First-principles data

| Formula | Symmetry | Method | Calculated electronic band gap [eV] | measured |
|---|---|---|---|---|
| AlO(OH)·H2O | P21 | r2SCAN+D4 | 5.59 | - |
| trigonal HfRb₂Br₆ | P3̄m1 | HSE | 4.26 | - |
| rhombohedral W₂LiN₄H₃ | R3m | HSE | 1.38 | - |
| γ′-Co₃Ti | - | GGA-PBE | 0.00 | - |
| hexagonal niobium monotelluride | P6̄m2 | r2SCAN+rVV10 | 0.00 | - |
| rhombohedral ReSbO₆ | R3̄ | HSE | 3.06 | - |
| trigonal Ga₆S₇ | P3m1 | DD-RSH-CAM with spin-orbit coupling | 3.08 | - |
| rhombohedral MgGeTe₂ | R3̄m | HSE06+D3 | 0.49 | - |
| rhombohedral Bi₂PbSe₄ | R3̄m | HSE | 0.90 | band gap 0.32 eV |
| monoclinic Zn₂TeO₃Cl₂ | P2₁/m | r2SCAN+rVV10 | 3.24 | - |
| BaHBr | P4/nmm | r2SCAN+rVV10 | 3.44 | - |
| rhombohedral LuCsS₂ | R3̄m | HSE | 2.96 | - |
| tetragonal TiCdS₃ | I4̄2d | HSE | 2.57 | - |
| cubic ordered K₀.₅Na₀.₅H | Fd3̄m | HSE | 4.34 | - |
| RbTaMoO6 | C2 | r²SCAN | 2.91 | - |
| tetragonal silver perrhenate | I4₁/a | DD-r2SCANH with spin-orbit coupling | 4.36 | - |
| KNa5As2 | R-3m | r²SCAN | 1.01 | - |
| CsPb2Nb3O10 | P4/mmm | HSE | 2.53 | - |
| Dion–Jacobson Nb₂BiCsO₇ | - | HSE | 4.02 | - |
| orthorhombic AgCs₂I₅ | Pmm2 | HSE | 1.50 | - |
| hexagonal Sr₄I₅F₃ | P6̄2m | HSE | 4.31 | - |
| rhombohedral GaTlO₂ | R32 | HSE | 3.32 | - |
| hexagonal CuYTe₂ | P6₃mc | HSE | 1.11 | CuYTe2 (low-temperature trigonal, P-3m1): band gap 0.6 eV (ceramic) |
| tetragonal IrTi₃N | I4/mcm | GGA-PBE | 0.00 | - |
| hexagonal CuSr₂AsF₂ | P6₃/mmc | HSE | 1.14 | - |
| GaAl4Sb5O20 | C2/m | DD-r2SCANH with spin-orbit coupling | 5.05 | - |
| monoclinic CsWO₄H | P2₁/c | HSE | 5.01 | - |
| NiAs-type MgTe | P63/mmc | HSE | 1.50 | MgTe (phase not stated): band gap 3.5 eV (approximate) |
| monoclinic Hf₂NaS₄ | P2/m | r2SCAN+rVV10 | 0.00 | - |
| orthorhombic bismuth selenoiodide | Pnma | HSE | 1.59 | band gap 1.32 eV (SbSI type) |
| tetragonal bismuth pentafluoride | I4/m | HSE | 4.11 | - |
| Tl2ScInCl6 | Fm-3m | HSE | 2.75 | - |